Calculated properties

r²SCAN gives orthorhombic CaPtTl2 (Cmcm) a volume of 24 Å³ per atom.

r2SCAN+rVV10 predicts that Au2Sc2SnS4 (Pm) has a volume of 22 Å³ per atom.

r²SCAN gives orthorhombic ScMnAl8 (Amm2) a volume of 16 Å³ per atom.

r2SCAN+U gives monoclinic BaCaTiF7 (P21/c) a volume of 15 Å³ per atom.

r2SCAN+rVV10 predicts that tetragonal BeGe2P2 (P-4) has a volume of 18 Å³ per atom.

r²SCAN gives monoclinic CrNiC (P21/m) a volume of 9 Å³ per atom.

r²SCAN gives monoclinic RbSc(CO3)2 (C2/c) a volume of 13 Å³ per atom.

r2SCAN+rVV10 gives monoclinic Ta2O (P21/c) (non-spin-polarized) a volume of 15 Å³ per atom.

r²SCAN predicts that trigonal AlCr2TiN4 (P3m1) has a volume of 9 Å³ per atom.

r²SCAN predicts that rhombohedral zinc metasilicate (R3c) has a volume of 8 Å³ per atom. Experimentally, ZnSiO3 (C2/c) has a volume of 11.05 Å³/atom (diffraction).

r2SCAN+rVV10 predicts that rhombohedral diiridium trisulfide (R-3c) has a volume of 16 Å³ per atom.

r2SCAN+U gives Cs3Fe3Ru4O16 (P-43m) a volume of 20 Å³ per atom.

r²SCAN predicts that monoclinic V2Cr3Si (P2/m) has a volume of 12 Å³ per atom.

r²SCAN gives hexagonal Mo3CrRh12 (P-6m2) a volume of 14 Å³ per atom.

r2SCAN+rVV10 predicts that monoclinic CrHfTe4 (P2/m) has a volume of 28 Å³ per atom.

r2SCAN+rVV10 predicts that triclinic LaRe2As5 (P-1) (non-spin-polarized) has a volume of 21 Å³ per atom.